Simulation summary

According to DFT-HSE06, monoclinic Pb5H10N2Te2 (C2/c) (at p = 6 GPa) has a calculated smallest direct gap of 1.159 eV and a directionally averaged hole effective mass (harmonic mean) of 0.652 m0.
According to DFT (LDA), tetragonal LiBaAgHfS4 (P-42c) (remark: doubtful: it includes the strain energy of another functional's geometry) has a heat of formation of -1.43 eV/atom.
According to DD-r²SCANH, orthorhombic CClN (Pmmn) (at p = 3 GPa) has a calculated smallest direct gap of 9.231 eV.
In the lab, C12H8N2O4 (P-1) at ambient pressure shows a volume of 9.78 Å³/atom (298 K, diffraction). According to rVV10, triclinic C12H8N2O4 (P-1) (at p = 1 GPa) has a volume per atom of 8.8 Å^3/atom.
At the DFT-HSE06 level, orthorhombic GeSi4 (Imm2) shows a calculated smallest direct gap of 1.403 eV.
At the DFT-r2SCAN level, Pb4CdTe5 (I4/mmm) (-2% biaxial strain in the (001) plane) shows a calculated E_gap of 0.42 eV.
Experimentally, unstrained HfB2 (P6/mmm) has a band gap of 0 eV (a metal, no gap). At the DFT-HSE06 level, AlB2-type HfB2 (P6/mmm) (+2% uniaxial strain along [1-100]) shows a calculated E_gap of 0.00 eV.
According to MS-PBEl, monoclinic Ge2H12B2N2 (P21/c) (at p = 3 GPa) has an effective mass of electrons of 0.59 m0.